DFT results

crystal; symmetry; case; experiment; method; remark; result
monoclinic Hf₂Si₁₀W₃; #12; -; -; PBE; -; average volume per atom 14.6 Å^3/atom
CsW2N6; Fd-3m; -; -; PET-OMAD-S (machine-learned potential); -; average volume per atom 16.9 Å^3/atom
PdS₄Se₂V₂; -; nanosheet, in the PdTa₂S₄Se₂ lattice; -; PBE; -; electron work function 5.67 eV
rhombohedral ordered LiTa₀.₅Nb₀.₅O₃; #146; (0001) biaxial strain, ε = -0.75%; -; MACE-MPA-0 (machine-learned potential); -; average volume per atom 10.9 Å^3/atom
tetragonal ordered In₀.₂₅Ga₀.₇₅Sb; #121; Fmm2 site ordering; -; r2SCAN; -; formation energy per atom -0.22 eV atom⁻¹
Sr2PdHgO4; P4/mmm; -; -; LDA; doubtful; density of electronic states g(E) within roughly 0.2 eV on either side of the Fermi level 0.224 states/eV per atom
FeCr2O4; Fd-3m; +2% biaxial strain in the (001) plane, other dimensions held; unstrained FeCr2O4 (spinel, Fd-3m): saturation moment per atom = 0.12 μB; PBEsol; -; net magnetic moment μ 0.29 μB/atom
orthorhombic Ni₂PdPt; #47; -; -; EAM (force field); without LO-TO splitting; highest Γ-point phonon frequency 255 cm^-1
trigonal AuInSe₂; #156; -; -; MACE-MPA-0 (machine-learned potential); -; "shear modulus (VRH average) 4.34 GPa; Young's modulus (Voigt–Reuss–Hill average) 12.41 GPa; stiffness matrix element C11 65.42 GPa; stiffness matrix element C12 51.43 GPa; stiffness matrix element C13 11.57 GPa; stiffness matrix element C33 27.61 GPa"
monoclinic Ni₇PtSi₈; #8; under uniaxial strain of +3% in the [010] direction; -; PBE; -; "density of electronic states g(E) within roughly 0.4 eV on either side of the Fermi level 0.296 states/eV per atom; σ (uniaxial, tension positive) 2.625 GPa"
MnP-type PtSi; -; at 6 GPa; PtSi (Pnma) at ambient pressure: volume = 14.95 Å³/atom (diffraction); PBEsol; -; average volume per atom 14.5 Å^3/atom
rhombohedral ordered MnHf₀.₅Ti₀.₅O₃; #146; (0001) biaxial strain, ε = +1%; -; r2SCAN; -; net magnetic moment μ 0.00 μB/atom
rhombohedral Al₆MoO₁₂; #148; -; -; PBEsol; doubtful; electron effective mass 6.18 m0
trigonal AlAs₃GaIn; #156; -; -; SevenNet-0 (machine-learned potential); -; average volume per atom 25.6 Å^3/atom
O₂V; -; nanosheet, in the WO₂ lattice; -; SevenNet-l3i5 (machine-learned potential); without LO-TO splitting; highest Γ-point phonon frequency 615 cm^-1
orthorhombic AlRe₂SbY₂; #38; -; -; PBEsol; -; density of electronic states g(E) within roughly 0.2 eV on either side of the Fermi level 0.705 states/eV per atom